Task: estimate the GGA-PBEsol result for SnInTe$_2$ in P4/mmm (+1% (001) biaxial strain) (remark: without LO-TO splitting).
Answer: top optical phonon 106 cm-1

Task: estimate the MACE-MPA-0 (machine-learned potential) result for zinc-blende ZnSe in F-43m (+1.5% biaxial strain in the (001) plane).
Answer: volume 24.0 Å³/atom
Measurements on unstrained ZnSe (F-43m) find a volume of 22.76 Å³/atom (diffraction).

Task: estimate the GGA-PBEsol result for GaAl3O6 in R-3.
Answer: lattice constant a 4.848 Å, lattice constant c 13.91 Å, density 4.342 g/cm³ and mean distance to the nearest neighbour 1.866 Å

Task: estimate the r²SCAN result for Co$_3$HfP$_2$ in P6/mmm (remark: doubtful: it includes the strain energy of another functional's geometry).
Answer: energy of formation -0.63 eV/atom

Q: What does SevenNet-l3i5+D3(BJ) (machine-learned potential) give for rock-salt ZnO in Fm-3m (+1% uniaxial strain along [110])?
A: The lowest optical phonon at the zone centre (negative if imaginary) is 203.4 cm⁻¹.

Q: What does PBE+U give for AlVPbO$_4$ in Cmce?
A: The volume is 12.9 Å³/atom.

Q: What does PET-OMAD-S (machine-learned potential) give for GaIn$_3$P$_2$As$_2$ in Pmm2?
A: The energy of formation is -0.22 eV/atom.

Task: estimate the WC result for α-tungsten disilicide (-1.2% (001) biaxial strain).
Answer: lowest optical phonon at the zone centre (negative if imaginary) 272.6 cm⁻¹

Task: estimate the PET-MAD-S 1.6 (machine-learned potential) result for MoP in Cmcm.
Answer: volume 13.8 Å³/atom
When MoP (P-6m2) is measured, the volume is 14.35 Å³/atom (diffraction).

Task: estimate the r²SCAN result for TiAl$_2$PbO$_6$ in P4/mmm.
Answer: hole mass (harmonic mean over directions) 0.410 m_e

Task: estimate the GGA-PBE result for a sheet of VS2.
Answer: largest spin moment on one atom 0.933 μB

Q: What does GGA-PBE give for YSc2GaN4 in C2/m (remark: doubtful: it includes the strain energy of another functional's geometry)?
A: The energy of formation is -1.30 eV/atom.

Q: What does PBE+D3(BJ) give for CdHgPCl in Pmm2 (+2.4% biaxial strain in the (010) plane, other dimensions held)?
A: The theoretical smallest direct gap is 1.144 eV.

Task: estimate the PET-OMat-S (machine-learned potential) result for Pd$_3$Fe in P4/mmm (remark: not the ground state).
Answer: shear modulus (Hill average) 56.49 GPa, Young's modulus (Hill average) 147.6 GPa, elastic constant C11 215.7 GPa, elastic constant C12 56.92 GPa, elastic constant C13 105.6 GPa and elastic constant C33 178.1 GPa

Q: What does GGA-PBE give for TaNbN$_2$ in P$\bar{6}$m2?
A: The volume is 10.9 Å³/atom.

Task: estimate the MACE-MPA-0 (machine-learned potential) result for NiCoGeSi in Pm (-2.4% strain applied along the [100] axis).
Answer: energy relative to the unstrained cell 4.195 meV/atom and uniaxial stress, positive in tension -4.535 GPa